formula, space group, case, theory, remark, result, experiment
IO6PbSc, P312, -, r2SCAN0, -, calculated widest DOS gap near the Fermi level E_F 4.347 eV; calculated HOMO-LUMO gap 4.347 eV, -
Y2MnSnO6, R3, "neutral O vacancy (site 2 of 2), 40-atom cell", r2SCAN, -, calculated widest DOS gap near the Fermi level E_F 1.712 eV; calculated HOMO-LUMO gap 1.712 eV, -
pyrite-type O2Sn, -, "Ca-for-Sn substitution, site fraction 1/16", r2SCAN, -, calculated widest DOS gap near the Fermi level E_F 1.540 eV; calculated HOMO-LUMO gap 0.000 eV, "undoped O2Sn (P42/mnm): band gap 3.6 eV (300 K, optical)"
Mg2SiO4, I-42d, -, AM05, -, calculated widest DOS gap near the Fermi level E_F 4.496 eV; calculated HOMO-LUMO gap 4.496 eV, "Mg2SiO4 (forsterite, Pnma): optical gap 7.5 eV (single crystal, onset of absorption, possibly excitonic, band gap may be higher, optical transmission)"
CoSb2-type IrN2, -, "Sb-for-Ir substitution, site fraction 1/16", HSE06, -, calculated widest DOS gap near the Fermi level E_F 0.805 eV; calculated HOMO-LUMO gap 0.805 eV, -
lithium niobate-type GeO3Zn, -, "Si-for-Zn substitution, site fraction 1/8", HSE06, -, calculated widest DOS gap near the Fermi level E_F 2.105 eV; calculated HOMO-LUMO gap 2.105 eV, -
HfTi3O8, Cm, "neutral Ti vacancy (site 2 of 3), 36-atom cell", DD-RSH-CAM, "doubtful: a hybrid seldom loses a moment, so this one has probably kept a false state from its start", calculated widest DOS gap near the Fermi level E_F 1.756 eV; calculated HOMO-LUMO gap 0.939 eV; total spin magnetic moment of the cell 0.000 Bohr magnetons; largest atomic spin magnetic moment 0.786 Bohr magnetons, -
CdMgTe4Zn2, Pm, -, PBEsol+U, -, calculated widest DOS gap near the Fermi level E_F 1.054 eV; calculated HOMO-LUMO gap 1.054 eV, -
Cu3O8P2, R3, -, HSEsol, not the ground state; doubtful, calculated widest DOS gap near the Fermi level E_F 3.234 eV, -
CdIn2O4, I41/amd, "Se-for-In substitution, site fraction 1/8", HSE06, -, calculated widest DOS gap near the Fermi level E_F 1.778 eV; calculated HOMO-LUMO gap 0.000 eV, -
BrI2Li3, Imm2, -, HSE06, -, calculated widest DOS gap near the Fermi level E_F 5.262 eV; calculated HOMO-LUMO gap 5.262 eV, -
H4O4P2Zn, Pmma, -, r2SCAN+D3(BJ)-ATM, -, calculated widest DOS gap near the Fermi level E_F 4.745 eV; calculated HOMO-LUMO gap 4.745 eV, -
CuK4RbSb2, R-3m, -, HSE06, -, calculated widest DOS gap near the Fermi level E_F 1.482 eV; calculated HOMO-LUMO gap 1.482 eV, -
Hf3PtSe8, C2/m, -, GW (G₀W₀@r2SCAN), -, calculated widest DOS gap near the Fermi level E_F 1.002 eV; calculated HOMO-LUMO gap 1.002 eV, -
Sc4C3, I-43d, "La substituting for Sc, 1 in 16", HSE06, -, calculated widest DOS gap near the Fermi level E_F 1.068 eV; calculated HOMO-LUMO gap 1.068 eV, -
Pb6S2Se3Te, P-3m1, "neutral native S interstitial, 36-site supercell", HISS, -, calculated widest DOS gap near the Fermi level E_F 0.865 eV; calculated HOMO-LUMO gap 0.865 eV, -
AgRhS4Sn, Imma, "neutral Rh vacancy, 28-site supercell", LDA, -, calculated widest DOS gap near the Fermi level E_F 0.463 eV; calculated HOMO-LUMO gap 0.000 eV, -
S3Ti, P21/m, "Bi-for-Ti substitution, site fraction 1/8", PBEsol, -, calculated widest DOS gap near the Fermi level E_F 0.312 eV; calculated HOMO-LUMO gap 0.000 eV, "S3Ti (P21/m): optical gap 1.07 eV (at an unstated temperature, from the photocurrent's spectrum, on interconnected ribbons)"
Ga2SiSe, I-42d, -, r2SCAN+rVV10, -, calculated widest DOS gap near the Fermi level E_F 1.359 eV; calculated HOMO-LUMO gap 1.359 eV, -
MgSe2, R-3m, "neutral Mg vacancy, 24-site supercell", mBJ, doubtful: the cell's symmetry or starting geometry may have kept it from a lower structure, calculated widest DOS gap near the Fermi level E_F 0.634 eV; calculated HOMO-LUMO gap 0.000 eV, -
GeNa2S3, P21/c, "Ga-for-Ge substitution, 12.5% Ga substitution", r2SCAN+rVV10, -, calculated widest DOS gap near the Fermi level E_F 2.830 eV; calculated HOMO-LUMO gap 0.066 eV, -
GeN8Si4Sn, I-4, "neutral native Ge interstitial, 28-site supercell", GW (G₀W₀@r2SCAN), -, calculated widest DOS gap near the Fermi level E_F 1.364 eV; calculated HOMO-LUMO gap 1.364 eV, -
Y2O2Te, I4/mmm, -, DD-RSH-CAM, -, calculated widest DOS gap near the Fermi level E_F 1.948 eV; calculated HOMO-LUMO gap 1.948 eV, -
C2HfSi, Pmc21, -, CAM-B3LYP, -, calculated widest DOS gap near the Fermi level E_F 3.688 eV; calculated HOMO-LUMO gap 3.688 eV, -